DFT results

[PBE+D3(BJ)] Ga2TeSe (space group P-3m1), -0.75% uniaxial strain along [1-100]: lattice parameter a = 3.913 angstrom, lattice constant c = 16.29 angstrom, calculated density = 5.296 g/cm³, avg. NN distance rNN = 2.513 angstrom, smallest first-neighbour distance of selenium = 2.520 angstrom, longest center-to-vertex distance in the Se coordination polyhedron = 2.526 angstrom
[HSE06@PBE] ZnCdW2O8 (space group P2, No. 3), +1.6% [100] uniaxial strain: calculated bandgap energy = 4.76 eV
[LAK] GeSn2S3Se3 (space group P3m1, No. 156): calculated bandgap energy = 0.56 eV
[DFT-LDA] BiMnS3 (space group C2/m, No. 12) (remark: doubtful: the gap is so narrow that the bands may be inverted): directional harmonic mean hole mass ⟨1/mh*⟩⁻¹ = 0.651 m0
[rSCAN] wurtzite AlN: Debye temperature derived from elastic moduli = 969.9 K [expt.: Debye temperature = 967 K (from elastic constants, from the measured elastic constants of Gerlich)]
[r2SCAN meta-GGA] SnHgSeTe (space group Pmm2, No. 25), -1% [001] uniaxial strain: longest center-to-vertex distance in the Sn coordination polyhedron = 3.335 angstrom, avg. transverse strain εT = 0.210 %
[PET-OMat-S (machine-learned potential)] W2Mo (space group Fmmm, No. 69), +1.5% [100] uniaxial strain: V/N = 16.2 Å^3/atom
[DFT-LDA] Pb2CdI6 (space group P3m1, No. 156): lowest zone-center optical phonon frequency (negative if imaginary) = 13.61 cm-1
[GGA-PBE] SrHfSe3 (space group Pm-3m, No. 221) (remark: doubtful: the gap is so narrow that the bands may be inverted): directional harmonic mean hole mass ⟨1/mh*⟩⁻¹ = 0.469 m0
[GGA-PBE] Ge3Si3N8 (space group C2), +2.4% biaxial strain in the (010) plane, other dimensions held: avg. NN distance rNN = 1.798 angstrom, smallest first-neighbour distance of germanium = 1.874 angstrom, longest center-to-vertex distance in the Ge coordination polyhedron = 1.917 angstrom
[PET-OMAD-S (machine-learned potential)] ScInGaAlO6 (space group R3, No. 146), (0001) in-plane biaxial strain of +1.5%: ΔE vs. the undeformed cell = 5.904 meV atom⁻¹, mean biaxial stress (tension positive) = 6.011 GPa
[r2SCAN meta-GGA] CsCl-type ZrRh: density of states within about 0.2 eV of the Fermi energy = 0.896 states/eV per atom, Fermi-surface average of vF = 5.794 10⁵ m/s
[GGA-PBEsol] Li2TaNbO6 (space group R-3), +4.5% biaxial strain in the (0001) plane: strain component in the direction normal to (0001) = -3.032 %
[GW (G0W0 from PBE)] Co3InSnS2 (space group R-3m), +3% biaxial strain in the (11-20) plane: calculated direct band gap = 0.560 eV
[MACE-MPA-0 (machine-learned potential)] Pd2Ni6GeSi7 (space group Pm): V/N = 13.0 Å^3/atom
[EAM (force field)] WMo (space group Cmme, No. 67), at p = 12 GPa (remark: without LO-TO splitting): top zone-centre optical mode = 288 cm-1
[r2SCAN+D4] moissanite-6H (SiC): electron effective mass = 0.48 m0 [expt.: electron mass = 0.61 m_e (6H)]
[GGA-PBE] Tl2As2TiS6 (space group P-3, No. 147) (remark: doubtful): electron effective mass = 1.00 m0
[AM05+SOC] δ-HfN: density of states within about 0.2 eV of the Fermi energy = 0.298 states/eV per atom, Fermi-surface average of vF = 10.88 10⁵ m/s
[rev-vdW-DF2] CoAl (space group R-3m, No. 166): net magnetic moment μ = 0.30 μB per atom
[GGA-PBEsol] ThGeTe (space group I4/mmm, No. 139): V/N = 26.3 Å^3/atom
[GGA-PBE] RhNiAl2 (space group P4/mmm), at 3 GPa: density of states within about 0.2 eV of the Fermi energy = 0.427 states/eV per atom, Fermi-surface average of vF = 4.717 10⁵ m/s
[GGA-PBE] MnSe (space group Fm-3m, No. 225) (remark: not the ground state): V/N = 19.6 Å^3/atom [expt.: volume = 20.66 Å³/atom (diffraction)]
[PBE0] GaB3N2P2 (space group Amm2): calculated bandgap energy = 1.30 eV